Computed values

Q: What does GGA-PBEsol give for Mg2AsTe2 (P63/mmc) (at 6 GPa)?
A: The near-Fermi-level density of states (DOS, window half-width ≈ 0.2 eV) is 0.630 states/eV per atom.

Q: What does PET-MAD-S 1.6 (machine-learned potential) give for AsSbSeTe2 (Imm2) (remark: without LO-TO splitting)?
A: The maximum zone-center phonon frequency (no LO-TO splitting) is 181 cm-1.

Q: What does PET-OMat-S (machine-learned potential) give for LaNSc3 (Pm-3m)?
A: The bulk modulus B0 is 64 GPa.

Q: What does GGA-PBEsol give for Ni7Si4 (P-6m2)?
A: The near-Fermi-level density of states (DOS, window half-width ≈ 0.4 eV) is 0.478 states/eV per atom, the isotropic shear modulus μ (Hill approximation) is 70.96 GPa, the E_VRH is 191.1 GPa, the elastic stiffness coefficient c11 is 343.4 GPa, the elastic stiffness coefficient c12 is 208.8 GPa and the elastic stiffness coefficient c13 is 108.2 GPa.

Task: estimate the PET-OMAD-S (machine-learned potential) result for Ta (Im-3m).
Answer: mean atomic volume 17.7 Å3/atom
In the lab, Ta (Im-3m) shows a volume of 18.01 Å³/atom (diffraction).

Q: What does GGA-PBEsol give for Hf2MgO5 (Cmcm)?
A: The ΘD (elastic) is 426.4 K.

Task: estimate the r²SCAN result for alpha-Br3CsPb.
Answer: lattice constant a 5.945 angstrom, mass density 4.583 g/cm3 and average nearest-neighbor distance ⟨dNN⟩ 3.219 angstrom
Measurements on it find a = 5.874 Å (perovskite, high-temperature form). Measurements on Br3CsPb (orthorhombic, Pnma) find a density of 4.87 g/cm³ (300 K).

Task: estimate the GGA-PBE result for MnFePt2 (I-4m2) (-1.5% uniaxial strain along [001], other dimensions held).
Answer: magnetic moment per atom 0.14 Bohr magnetons per atom